Calculated properties

With r2SCAN, we obtain for orthorhombic ordered CsSnCl$_{2.5}$I$_{0.5}$ (space group Amm2) (-2% biaxial strain in the (001) plane) a volume of 36.5 Å³ per atom.
Calculations on monoclinic Zr$_2$TiSSe$_5$ (space group Cm) (at 2 GPa) with r2SCAN+D3(BJ) yield a volume of 22.7 Å³ per atom.
Calculations on rock-salt ZrN (space group Fm-3m) (-3% uniaxial strain along [111]) with PBEsol yield a volume of 11.6 Å³ per atom. In the lab, unstrained ZrN (Fm-3m) shows a volume of 11.99 Å³/atom (diffraction).
With HSE06, we obtain for cubic LuAl (space group Pm-3m) (+1.6% uniaxial strain along [001]) a volume of 21.9 Å³ per atom.
Calculations on orthorhombic BeZnSe$_2$ (space group Pmn2$_1$) with r2SCAN+D3(BJ)-ATM yield a volume of 19.6 Å³ per atom.
Calculations on orthorhombic TaSi$_2$ (space group Cmcm) with HSE06 yield a volume of 14.9 Å³ per atom. As measured, TaSi2 (P6422) has a volume of 14.47 Å³/atom (diffraction).
Calculations on monoclinic Ca$_2$RuPtO$_6$ (space group C2/m) with r2SCAN yield a volume of 11.4 Å³ per atom.
With r2SCAN, we obtain for monoclinic Cs$_4$Bi$_3$SbN$_4$ (space group Cm) a volume of 37.7 Å³ per atom.
With PBEsol, we obtain for orthorhombic ScLa$_2$Al$_2$ (space group Cmmm) a volume of 26.0 Å³ per atom.
With WC, we obtain for RbAu2PSe4 (space group I222) (at 1.5 GPa) (remark: doubtful: it relaxed to a cell whose proportions differ from the given one's by over 8%) a volume of 25.9 Å³ per atom.
Calculations on rhombohedral Pd$_2$Zn$_3$ (space group R-3m) with HSE06 yield a volume of 14.4 Å³ per atom.
With revTPSS, we obtain for tetragonal ordered Sn$_{0.5}$Ge$_{0.25}$Si$_{0.25}$ (space group P-4m2) a volume of 28.1 Å³ per atom.
With r2SCAN+rVV10+SOC, we obtain for triclinic GaB$_4$As$_2$P$_2$Sb (space group P1) a volume of 15.1 Å³ per atom.
Calculations on In3Al2As5 (space group R3m) with GFN1-xTB (tight binding) yield a volume of 24.9 Å³ per atom.
With PET-MAD-S 1.6 (machine-learned potential), we obtain for rhombohedral ordered CaS$_{0.5}$Se$_{0.5}$ (space group R-3m) (-0.75% uniaxial strain along [0001]) a volume of 24.6 Å³ per atom.
Calculations on cubic LiBeSb (space group F-43m) with LDA yield a volume of 17.3 Å³ per atom. Experiment gives LiBeSb (P63mc) a volume of 16.78 Å³/atom (diffraction).
With GFN1-xTB (tight binding), we obtain for orthorhombic ordered In$_{0.5}$Al$_{0.5}$P$_{0.5}$As$_{0.5}$ (space group Pmm2) (+0.75% uniaxial strain along [001]) a volume of 24.2 Å³ per atom.
With r2SCAN+SOC, we obtain for trigonal PbHg$_7$SSe$_7$ (space group P3m1) a volume of 29.9 Å³ per atom.
With r2SCAN+SOC, we obtain for orthorhombic Ta$_4$Nb$_4$MnFe (space group Cmmm) (+0.8% uniaxial strain along [010]) a volume of 16.4 Å³ per atom.
Calculations on AuNi<sub>2</sub>MnN (space group P4/mmm, no. 123) with r2SCAN+rVV10 yield a volume of 11.5 Å³ per atom.
With PBEsol, we obtain for tetragonal NbAs (space group I4$_1$md) (-1.2% biaxial strain in the (100) plane) a volume of 16.9 Å³ per atom. As measured, unstrained NbAs (I41md) has a volume of 17.39 Å³/atom (diffraction).
Calculations on PdPtZn10 (space group C2/m) with r2SCAN yield a volume of 13.9 Å³ per atom.
With PET-MAD-S 1.6 (machine-learned potential), we obtain for trigonal Ga$_5$AlP$_5$As (space group P3m1) a volume of 20.7 Å³ per atom.
With vdW-DF3-opt1, we obtain for rhombohedral SrMgS$_2$O$_8$ (space group R-3) (-1.5% biaxial strain in the (0001) plane) a volume of 11.3 Å³ per atom.